DFT results

trigonal MgZn2S3 [P3m1, No. 156]; PET-OMAD-S (machine-learned potential); volume per atom: 20.3 Å³ per atom
tetragonal MnFeGa2 [P4/mmm, No. 123]; GGA-PBEsol; volume per atom: 12.5 Å³ per atom
rhombohedral RbLi2SbBr6 [R-3, No. 148], biaxial ε_∥ = +0.8%, (0001) plane; PET-MAD-S 1.6 (machine-learned potential); volume per atom: 34.7 Å³ per atom
C11b Cr2Al, biaxial ε_∥ = +0.8%, (110) plane; r²SCAN; volume per atom: 12.5 Å³ per atom
orthorhombic Cr4N [Cmmm, No. 65], 5 GPa; WC; volume per atom: 10.1 Å³ per atom
hexagonal LaAuSn [P63/mmc, No. 194]; GGA-PBEsol; volume per atom: 25.8 Å³ per atom
YTi2Ir2 [Fmmm]; rMS-RPBEl; volume per atom: 19.2 Å³ per atom
orthorhombic SrZn2O3 [Immm, No. 71]; HSE; volume per atom: 12.5 Å³ per atom
cubic InNbF6 [Fm-3m, No. 225]; GGA-PBEsol; volume per atom: 24.9 Å³ per atom
delta-Pd2Al3, biaxial ε_∥ = -1%, (11-20) plane; PET-OMat-S (machine-learned potential); volume per atom: 16.1 Å³ per atom
orthorhombic W2Nb [Cmcm, No. 63], biaxial ε_∥ = -2.4%, (100) plane; HSE; volume per atom: 15.9 Å³ per atom
rhombohedral CaBi2SnO6 [R3, No. 146]; MACE-MPA-0 (machine-learned potential); volume per atom: 15.3 Å³ per atom
trigonal HfTi2O6 [P-31m, No. 162]; r²SCAN; volume per atom: 11.0 Å³ per atom
cubic In3BN4 [P-43m, No. 215]; rev-vdW-DF2; volume per atom: 12.9 Å³ per atom
trigonal copper gallium diselenide (CuGaSe2) [P3m1, No. 156]; rev-vdW-DF2; volume per atom: 23.1 Å³ per atom [expt.: CuGaSe2 (I-42d): volume 21.76 Å³/atom (293 K, diffraction)]
hexagonal cadmium selenide, 1 GPa; GGA-PBEsol; volume per atom: 27.6 Å³ per atom [expt.: CdSe (P63mc) at ambient pressure: volume 28.05 Å³/atom (diffraction)]
orthorhombic PdSiGe [Pmn21, No. 31]; r²SCAN; volume per atom: 16.7 Å³ per atom
monoclinic CdMgZnSSe2 [Cc, No. 9]; GGA-PBEsol; volume per atom: 24.3 Å³ per atom
orthorhombic Na2GeBrCl3 [Amm2, No. 38]; r²SCAN; volume per atom: 26.0 Å³ per atom
Ta3Tl [P4/mmm]; HSE; volume per atom: 18.9 Å³ per atom
orthorhombic SrNiGe3 [Fmm2, No. 42]; GGA-PBEsol; volume per atom: 18.6 Å³ per atom
tetragonal LaVO4 [I41/amd]; LDA+U; volume per atom: 14.6 Å³ per atom [expt.: LaVO4 (P21/c): volume 13.91 Å³/atom (diffraction)]
rhombohedral CdZn3SnO6 [R3m, No. 160]; PBEsol0+SOC; volume per atom: 12.2 Å³ per atom
tetragonal Zn4La [I4/mmm, No. 139]; GGA-PBEsol; volume per atom: 18.4 Å³ per atom [expt.: Zn4La (Cmcm): volume 20.01 Å³/atom (296 K, diffraction)]
RbK4AuBi2 [R-3m]; GGA-PBEsol; volume per atom: 38.3 Å³ per atom
Ti5AlMo3Ni3 [Cmm2]; r²SCAN; volume per atom: 14.4 Å³ per atom
monoclinic Al5P3As2 [Cm, No. 8]; BEEF-vdW; volume per atom: 21.9 Å³ per atom
AgAsS [Pnma]; r²SCAN; volume per atom: 23.4 Å³ per atom
Ti2Ga [P63/mmc]; r²SCAN; volume per atom: 16.0 Å³ per atom [expt.: volume 16.15 Å³/atom (diffraction)]
orthorhombic TiTaCo2Si2 [Amm2, No. 38]; r²SCAN; volume per atom: 13.0 Å³ per atom
tetragonal Sr3Al2S6 [I4/mmm, No. 139]; TM; volume per atom: 22.9 Å³ per atom
hexagonal Be2Ti [P6/mmm, No. 191]; PET-MAD-S 1.6 (machine-learned potential); volume per atom: 11.4 Å³ per atom